ScAgO2 (space group P6_3/mmc, no. 194), ε_biax = -0.5% in the (0001) plane
functional: PET-OMAD-S (machine-learned potential)
orientation-averaged phonon thermal conductivity at 300 K: 17.02 W/(m K)
phonon thermal conductivity perpendicular to the c-axis at 300 K: 15.85 W/(m K)
lattice thermal conductivity κ_L along c at 300 K: 19.38 W/(m K)
directionally averaged lattice thermal conductivity at 300 K without isotope scattering: 17.07 W/(m K)

AgBC4P4 (space group P-43m, no. 215)
functional: DFT (PBEsol)
ε_s: 4

Li2MgZnAs2 (space group P-4m2, no. 115)
functional: HSE06 hybrid DFT
formation enthalpy: -0.7 eV atom⁻¹

GaAlSe3 (space group R3c, no. 161)
functional: r2SCAN meta-GGA
average electron effective mass: 0.08 mₑ

MgCdZn3Se5 (space group Imm2, no. 44)
functional: optPBE-vdW
formation enthalpy: -0.8 eV atom⁻¹

Bi2Te3 (space group R-3c)
functional: r2SCAN meta-GGA
volume: 38 Å³ per atom
measured: Bi2Te3 (R-3m): volume = 33.95 Å³/atom (diffraction)

Ta6Ag3Au (space group Amm2, no. 38)
functional: PET-OMat-S (machine-learned potential)
volume: 18 Å³ per atom

Cu2TeBr6 (space group R-3, no. 148), uniaxially strained by -2.4% along [1-100]
functional: r²SCAN+D3(BJ)
strain energy: 1.773 meV per atom
uniaxial normal stress (compression negative): -0.869 GPa

Au3In (space group Pmmn), +0.75% biaxial strain in the (001) plane
functional: r2SCAN meta-GGA
D(E) averaged from about 0.2 eV below to about 0.2 eV above E_F: 0.301 states/eV per atom
mean biaxial stress (tension positive): 0.948 GPa

In2BNSb2 (space group Cm, no. 8)
functional: DFT (PBEsol)
lowest zone-center optical phonon frequency (negative if imaginary): 41.04 cm^-1

RuCu3Al4 (space group P4/mmm, no. 123)
functional: DFT (PBEsol)
D(E) averaged from about 0.2 eV below to about 0.2 eV above E_F: 0.256 states/eV per atom

SrAuSi3 (space group Fmm2, no. 42)
functional: HSE06 hybrid DFT
D(E) averaged from about 0.4 eV below to about 0.4 eV above E_F: 0.200 states/eV per atom

MoPd4 (space group I4/m, no. 87), ε_biax = +3% in the (001) plane
functional: SevenNet-l3i5 (machine-learned potential)
lowest zone-center optical phonon frequency (negative if imaginary): 104.7 cm^-1

merenskyite (PdTe2), uniaxially strained by +1% along [11-20]
functional: HSE06 hybrid DFT
lowest zone-center optical phonon frequency (negative if imaginary): 58.89 cm^-1

Ti2NiAg (space group P4/mmm, no. 123)
functional: HSE06 hybrid DFT
remark: doubtful: it includes the strain energy of another functional's geometry
formation enthalpy: 0.0 eV atom⁻¹

Cs2Ag2SiC3 (space group Pmm2, no. 25)
functional: r2SCAN meta-GGA
formation enthalpy: 0.5 eV atom⁻¹